{"compound": "RhGa3", "space_group": "Pm-3m", "method": "optB88-vdW", "DOS near EF (about ±0.2 eV) [states/eV per atom]": 0.589}
{"compound": "NbVCN", "space_group": "#156", "method": "AM05", "DOS near EF (about ±0.2 eV) [states/eV per atom]": 0.506, "Fermi velocity averaged over the Fermi surface [10⁵ m/s]": 3.706}
{"compound": "Cu", "space_group": "#225", "system": "uniaxial strain ∥ [111]: +3%, transverse dimensions constant", "method": "PBE+D3", "DOS near EF (about ±0.2 eV) [states/eV per atom]": 0.298, "Fermi velocity averaged over the Fermi surface [10⁵ m/s]": 10.99, "direction-averaged ωp [eV]": 9.013, "basal-plane Drude plasma energy ħω_p [eV]": 9.027, "Drude ħω_p (c-axis component) [eV]": 8.985, "ρ × λ (directional average) [10⁻¹⁶ Ω m²]": 6.685, "experimental value": "unstrained Cu (Fm-3m): plasma energy 8.9 eV, plasma energy 8.7 eV (Drude fit with constant interband permittivity), plasma energy 9 eV (approximate, Drude plasma energy)"}
{"compound": "InAuPdSn intermetallic", "space_group": "#156", "method": "PBEsol", "DOS near EF (about ±0.2 eV) [states/eV per atom]": 0.482, "Fermi velocity averaged over the Fermi surface [10⁵ m/s]": 8.307, "Hill shear modulus [GPa]": 23.05, "Young's modulus (Voigt–Reuss–Hill average) [GPa]": 64.47, "second-order elastic constant C11 [GPa]": 118.0, "second-order elastic constant C12 [GPa]": 100.3}
{"compound": "AlB2-type TaB₂", "space_group": "#191", "system": "ε_biax = -1% in the (112̄0) plane", "method": "PBE", "DOS near EF (about ±0.2 eV) [states/eV per atom]": 0.335, "Fermi velocity averaged over the Fermi surface [10⁵ m/s]": 8.713, "strain energy [meV atom⁻¹]": 3.544, "average in-plane stress (σxx + σyy)/2 (tensile > 0) [GPa]": -6.490}
{"compound": "alpha-Pt₂Si", "system": "pressurized to 6 GPa", "method": "PBE", "DOS near EF (about ±0.2 eV) [states/eV per atom]": 0.247, "Fermi velocity averaged over the Fermi surface [10⁵ m/s]": 10.44}
{"compound": "AlCu intermetallic", "space_group": "#51", "method": "PBE", "DOS near EF (about ±0.2 eV) [states/eV per atom]": 0.196}
{"compound": "Li₃Au intermetallic", "space_group": "#225", "system": "uniaxially strained by +1.5% along [001]", "method": "PBE", "DOS near EF (about ±0.2 eV) [states/eV per atom]": 0.329, "Fermi velocity averaged over the Fermi surface [10⁵ m/s]": 7.368, "strain energy [meV atom⁻¹]": 0.040, "axial stress under uniaxial loading (tensile positive) [GPa]": 0.147}
{"compound": "Ta₃NbC₄ (tantalum niobium carbide)", "space_group": "#65", "method": "PBEsol", "DOS near EF (about ±0.2 eV) [states/eV per atom]": 0.331, "Hill shear modulus [GPa]": 225.2, "Young's modulus (Voigt–Reuss–Hill average) [GPa]": 553.1, "Poisson's ratio from the Hill-averaged bulk and shear moduli": 0.228, "polycrystalline longitudinal sound velocity [km s⁻¹]": 7.025, "transverse sound velocity vt of the polycrystalline aggregate [km s⁻¹]": 4.170}
{"compound": "MoVC₂ (molybdenum vanadium carbide)", "space_group": "#164", "method": "revPBE", "DOS near EF (about ±0.2 eV) [states/eV per atom]": 0.772, "Fermi velocity averaged over the Fermi surface [10⁵ m/s]": 2.932}
{"compound": "ZrWN (zirconium tungsten nitride)", "space_group": "#156", "method": "PBE", "DOS near EF (about ±0.2 eV) [states/eV per atom]": 0.314, "Fermi velocity averaged over the Fermi surface [10⁵ m/s]": 6.277}
{"compound": "In2GaP3", "space_group": "P-3m1", "method": "PBEsol", "DOS near EF (about ±0.2 eV) [states/eV per atom]": 0.491, "Hill shear modulus [GPa]": 37.80, "Young's modulus (Voigt–Reuss–Hill average) [GPa]": 99.31, "second-order elastic constant C11 [GPa]": 132.6, "second-order elastic constant C12 [GPa]": 61.27, "second-order elastic constant C13 [GPa]": 71.78}
{"compound": "InGaNAs", "space_group": "Pmm2", "method": "PBEsol", "DOS near EF (about ±0.2 eV) [states/eV per atom]": 0.239, "Fermi velocity averaged over the Fermi surface [10⁵ m/s]": 5.277, "direction-averaged ωp [eV]": 3.271, "ρ × λ (directional average) [10⁻¹⁶ Ω m²]": 27.11}
{"compound": "NaZn₂ intermetallic", "space_group": "#227", "method": "LDA", "DOS near EF (about ±0.2 eV) [states/eV per atom]": 0.300}
{"compound": "TaAl₃ intermetallic", "space_group": "#139", "system": "lattice parameters set to HfAl₃ values", "method": "vdW-DF-C09", "DOS near EF (about ±0.2 eV) [states/eV per atom]": 0.188, "Fermi velocity averaged over the Fermi surface [10⁵ m/s]": 3.473}
{"compound": "fluorite-type CoSi₂", "space_group": "#225", "system": "pressurized to 4 GPa", "method": "PBE", "DOS near EF (about ±0.2 eV) [states/eV per atom]": 0.346, "Fermi velocity averaged over the Fermi surface [10⁵ m/s]": 7.348}
{"compound": "B2 ZnAu", "method": "PBEsol", "DOS near EF (about ±0.2 eV) [states/eV per atom]": 0.232, "Hill shear modulus [GPa]": 25.22, "Young's modulus (Voigt–Reuss–Hill average) [GPa]": 71.54, "second-order elastic constant C11 [GPa]": 153.3, "second-order elastic constant C12 [GPa]": 141.7, "second-order elastic constant C44 [GPa]": 59.17, "experimental value": "C11 141.8 GPa (single crystal, ultrasonic pulse echo), C12 133.9 GPa (single crystal, experiment), C44 66.6 GPa (single crystal, 0 K, resonant ultrasound spectroscopy)"}
{"compound": "ZrHfCO", "space_group": "#123", "method": "PBE+SOC", "DOS near EF (about ±0.2 eV) [states/eV per atom]": 0.348, "Fermi velocity averaged over the Fermi surface [10⁵ m/s]": 7.628}
{"compound": "WNb3", "space_group": "P4/mmm", "method": "PBE", "DOS near EF (about ±0.2 eV) [states/eV per atom]": 1.018, "Fermi velocity averaged over the Fermi surface [10⁵ m/s]": 5.687}
{"compound": "InTe", "space_group": "Fm-3m", "system": "at 6 GPa", "method": "r2SCAN", "DOS near EF (about ±0.2 eV) [states/eV per atom]": 0.413, "Fermi velocity averaged over the Fermi surface [10⁵ m/s]": 10.79, "direction-averaged ωp [eV]": 7.265, "ρ × λ (directional average) [10⁻¹⁶ Ω m²]": 11.30}
{"compound": "BiIn₂ intermetallic", "space_group": "#225", "system": "lattice parameters set to AuIn₂ values", "method": "LDA", "remark": "doubtful", "DOS near EF (about ±0.2 eV) [states/eV per atom]": 0.540}
{"compound": "tetragonal YC₂", "space_group": "#139", "system": "pressurized to 3 GPa", "method": "PBEsol", "DOS near EF (about ±0.2 eV) [states/eV per atom]": 0.249, "Fermi velocity averaged over the Fermi surface [10⁵ m/s]": 9.621, "direction-averaged ωp [eV]": 7.181, "basal-plane Drude plasma energy ħω_p [eV]": 6.739, "Drude ħω_p (c-axis component) [eV]": 7.993, "ρ × λ (directional average) [10⁻¹⁶ Ω m²]": 9.958}
{"compound": "face-centered cubic Ir", "system": "ε_biax = -1.5% in the (001) plane", "method": "optB86b-vdW", "DOS near EF (about ±0.2 eV) [states/eV per atom]": 0.914, "Fermi velocity averaged over the Fermi surface [10⁵ m/s]": 7.926, "direction-averaged ωp [eV]": 10.71, "basal-plane Drude plasma energy ħω_p [eV]": 10.63, "Drude ħω_p (c-axis component) [eV]": 10.86, "ρ × λ (directional average) [10⁻¹⁶ Ω m²]": 3.655, "experimental value": "Ir (Fm-3m): product of resistivity and mean free path 3.8 10⁻¹⁶ Ω m² (film, 295 K, by Fuchs' model, Fuchs-Sondheimer fit of resistivity against thickness)"}
{"compound": "YAs (yttrium arsenide)", "space_group": "#225", "system": "lattice parameters set to YSb values", "method": "PBEsol", "DOS near EF (about ±0.2 eV) [states/eV per atom]": 0.100}